DFT results

formula	symmetry	theory	result	experimental value
Ca$_{3}$In$_{3}$SnBi$_{2}$	P$\bar{6}$2m	r2SCAN+rVV10	enthalpy of formation -0.54 eV atom⁻¹	-
KMnTiSe$_{3}$	P$\bar{1}$	r2SCAN shifted to the HSE06 gap	refractive index at 589 nm for light polarized almost perpendicular to the bc plane 2.46; refractive index for 589 nm light polarised at an angle of 11° to the b-axis 2.75; refractive index at 589 nm at 12° to the c axis 3.03	-
Ca2Sn3	P4/mbm	DFT (r2SCAN)	real relative permittivity (n² − k²) at 633 nm -7.1; ε″(633 nm) 17	-
FePO$_{4}$	Pc	hybrid DFT (HSE06)	max. abs. magnetic moment per Fe atom (within atomic spheres) 3.89 μB; max. abs. magnetic moment per O atom (within atomic spheres) 0.11 μB	FePO4 (Pnma): ordered moment = 4.15 μB (for Fe, at 2 K, by neutron diffraction, on a powder)